Computed values

When ordered CaS0.75Se0.25 in P4/mmm, #123 (at 0.5 GPa) is calculated with HSE06 hybrid DFT, the cell volume per atom is 23.7 Å^3/atom. When PtRhB2 in I-4m2, #119 (at 4.5 GPa) is calculated with HISS+SOC, the computed bandgap is 0.00 eV. We ran AFQMC on RbKMgGeO4 in I-4, #82 and found that its E_coh per atom is 4.516 eV/atom. We ran BLYP on SrAg2Se2 in I4/mmm, #139 and found that its lowest Γ-point phonon frequency excluding acoustic modes (imaginary reported as negative) is 32.91 cm^-1. We ran SevenNet-0+D3(BJ) (machine-learned potential) on TlNbO4 in P2/c, #13 (remark: without LO-TO splitting) and found that its highest-frequency Γ mode without LO–TO splitting is 755 cm^-1. We ran SevenNet-0 (machine-learned potential) on corundum-type Ga2O3 and found that its cell volume per atom is 10.1 Å^3/atom. In the lab, Ga2O3 (C2/m) shows a volume of 10.44 Å³/atom (273 K, diffraction). We ran HSE06 hybrid DFT on Li2SrSiO4 in I-42m and found that its formation energy from the elements is -2.79 eV/atom. We ran PET-OMAD-S (machine-learned potential) on CuSnBi in P63mc and found that its bulk modulus K is 55 GPa. We ran PET-OMat-S+D3(BJ) (machine-learned potential) on RbAgTe in P63/mmc, #194 and found that its second-order elastic constant C44 is 12.59 GPa, its polycrystalline Poisson's ratio ν (Hill average) is 0.241, its longitudinal wave speed c_L in a polycrystal is 2.976 km/s, its transverse elastic wave velocity in the polycrystal is 1.738 km/s and its Debye temperature derived from elastic moduli is 178.0 K. When YV2Ga2 in I4/mmm, #139 (at 10 GPa) is calculated with r2SCAN meta-GGA, the density of states within about 0.2 eV of the Fermi energy is 0.851 states/eV per atom. When InGa2AlSb2As2 in Cm, #8 (-3% uniaxial strain along [001]) is calculated with DFT-LDA, the lowest Γ-point phonon frequency excluding acoustic modes (imaginary reported as negative) is 45.47 cm^-1. When Sc2MoSi5 in I4mm is calculated with AM05 (remark: doubtful: it includes the strain energy of another functional's geometry), the formation energy from the elements is -0.38 eV/atom.